When cubic RhTe₂ (No. 205) is calculated with r²SCAN, the volume is 22.9 Å³/atom. In experiments on it, the volume is 22.27 Å³/atom (diffraction).
When hexagonal BiCsMg (No. 194) is calculated with r²SCAN+rVV10, the magnetic moment is 0.00 μB/atom.